Computed values

Q: What does LC-ωPBE give for rhombohedral cesium tribromogermanate (using the r2SCAN-rVV10 relaxed structure)?
A: The calculated band gap is 5.70 eV.

Q: What does revPBE+D3 give for chromium tetraphosphide in C2/c?
A: The volume is 14.0 Å³/atom.

Q: What does DFT-HSE06 give for CsCuS₆ in P-1 (using the r2SCAN-rVV10 relaxed structure)?
A: The calculated least direct gap is 2.03 eV.
In experiments on CsCuS6 (P-1), the band gap is 2.2 eV.

Task: estimate the vdW-DF-cx result for triclinic cupric tungstate.
Answer: lattice constant a 4.682 Å, lattice constant b 4.882 Å, lattice constant c 5.871 Å, cell angle α 87.70 degrees, cell angle β 82.89 degrees and cell angle γ 87.36 degrees
In the lab, it shows a = 4.709, b = 5.845, c = 4.884 Å (triclinic cuproscheelite, powder x-ray diffraction, on the paper's own axes).

Q: What does DFT-PBEsol give for tetragonal Br₅CsPb₂ in I4/mcm?
A: The isotropic shear modulus is 9.48 GPa, the isotropic Young's modulus is 23.6 GPa, the isotropic Poisson's ratio is 0.246, the elastic constant C11 is 36.7 GPa, the elastic constant C12 is 20.0 GPa and the elastic constant C13 is 8.2 GPa.

Task: estimate the B3LYP result for CaC2-type lutetium dicarbide.
Answer: formation energy -0.25 eV/atom
Experiment gives it a formation enthalpy of -117 kJ/mol (298 K).

Task: estimate the revPBE+D3 result for olivine-type beryllium aluminium oxide.
Answer: elastic constant C33 503 GPa, elastic constant C44 142 GPa and elastic constant C66 143 GPa

Q: What does PBE+D3 give for chalcopyrite silver gallium disulfide (remark: of the electrons alone, at long wavelengths)?
A: The refractive index is 2.69 and the birefringence is 0.0545.
Measurements on AgGaS2 (I-42d) find a refractive index of 2.4 (chalcopyrite, mid-infrared) and a size of the birefringence of 0.054 (at 10600 nm).

Q: What does rev-vdW-DF2 give for BrCuSe₃ in Pmna?
A: The isotropic shear modulus is 12.7 GPa, the isotropic Young's modulus is 32.2 GPa, the isotropic Poisson's ratio is 0.265, the elastic constant C11 is 73.7 GPa, the elastic constant C12 is 11.8 GPa and the elastic constant C13 is 22.6 GPa.

Q: What does revPBE give for CaCu5-type lanthanum pentanickel?
A: The volume is 14.7 Å³/atom.
Measurements on it find a volume of 14.42 Å³/atom (diffraction).

Task: estimate the r2SCANh result for wurtzite cadmium monosulfide.
Answer: elastic constant C33 94.5 GPa, elastic constant C44 15.2 GPa and elastic constant C66 16.5 GPa
As measured, it has a C33 of 93.8 GPa, a C44 of 15.04 GPa (hexagonal, single crystal, constant electric field) and a C66 of 16.2 GPa (hexagonal, class 6mm).

Q: What does revTPSS give for K3B6O10Cl in R3m?
A: The formation energy is -2.37 eV/atom.

Q: What does r2SCAN+D4 give for pyrite-type NiSe2 in Pa-3?
A: The lattice constant a is 6.002 Å.
Experiment gives it a = 5.973 Å (C2).

Task: estimate the HISS result for rock-salt lead monoselenide in Fm-3m (using the r2SCAN-rVV10 relaxed structure).
Answer: calculated least direct gap 0.86 eV
In the lab, it shows a smallest direct gap of 0.29 eV (rocksalt, 300 K).

Q: What does r2SCAN+D4 give for Th3P4-type La₃Se₄?
A: The magnetic moment is 0.00 μB/atom.

Task: estimate the DFT-PBEsol result for caesium thiocyanate in Pnma.
Answer: formation energy -0.44 eV/atom
Experimentally, CsSCN (Pnma) has a formation enthalpy of -50 kcal/mol (298 K, thiocyanate).

Q: What does revPBE+D3 give for B2 GdRh?
A: The magnetic moment is 3.51 μB/atom.
Measurements on GdRh (phase not stated) find a saturation moment per atom of 3.3 μB (4.2 K).

Q: What does vdW-DF-cx give for chalcopyrite CuAlSe2 in I-42d?
A: The calculated band gap is 0.96 eV.
Experiment gives it a band gap of 2.72 eV (298 K, direct).

Q: What does optB88-vdW give for potassium enneahydridorhenate in P-62m?
A: The formation energy is -0.30 eV/atom.

Task: estimate the LAK result for strontium dihydroxide in Pnma.
Answer: calculated least direct gap 4.71 eV

Task: estimate the revPBE+D3 result for TiOBr in Pmmn.
Answer: spin moment of Ti 0.00 μB

Q: What does PBE0 give for SmAlO3 in Pnma (remark: 4f levels left out)?
A: The calculated least direct gap is 7.11 eV.

Q: What does PET-OMat, harmonic, on a structure that the potential relaxed and DFT didn't give for fluorite zirconium(IV) oxide (remark: without LO-TO splitting)?
A: The highest zone-center phonon is 545 cm-1.
Measurements on ZrO2 (monoclinic, P21/c) find a highest zone-centre phonon of 753 cm⁻¹ (powder, Raman spectroscopy).

Q: What does r2SCAN, corrected for spin-orbit coupling give for L12-ordered Fe₃Pt?
A: The formation energy is -0.15 eV/atom.

Q: What does r2SCAN0 give for rock-salt samarium(II) telluride (4f electrons not frozen in the core)?
A: The elastic constant C33 is 89.4 GPa, the elastic constant C44 is 17.0 GPa and the elastic constant C66 is 17.0 GPa.

Task: estimate the r2SCAN+D4 result for rhombohedral dibismuth triselenide in R-3m.
Answer: isotropic shear modulus 18.8 GPa, isotropic Young's modulus 46.8 GPa, isotropic Poisson's ratio 0.243, elastic constant C11 82.9 GPa, elastic constant C12 23.3 GPa and elastic constant C13 16.3 GPa
Measurements on Bi2Se3 (rhombohedral, R-3m) find a Young's modulus of 58.6 GPa (298 K, 360 nm polycrystalline (001)-oriented film on sapphire, nanoindentation).

Q: What does r2SCANh give for CeRu₂Si₂ in I4/mmm?
A: The formation energy is -1.05 eV/atom.

Task: estimate the optB86b-vdW result for CsSnI3 in Pnma (remark: it relaxed far from the starting structure).
Answer: lattice constant a 8.904 Å, lattice constant b 12.355 Å and lattice constant c 8.269 Å
In experiments on it, a = 10.35, b = 4.763, c = 17.684 Å (300 K, diffraction, on the paper's own axes).

Q: What does B3LYP give for zinc-blende carborundum?
A: The Debye temperature is 1197 K.
In the lab, it shows a Debye temperature of 1200 K (3C).

Task: estimate the DFT (LDA) result for Mn₃S₁₂Sb₄Sm₂ in C2/m.
Answer: formation energy -0.76 eV/atom

Task: estimate the LAK result for yttrium barium cuprate in Pmmm (remark: without LO-TO splitting).
Answer: highest zone-center phonon 567 cm-1

Q: What does HSE06+D3 give for LiCaAlF6 in P-31c?
A: The volume is 11.4 Å³/atom.
When LiCaAlF6 (P-31c) is measured, the volume is 11.63 Å³/atom (diffraction).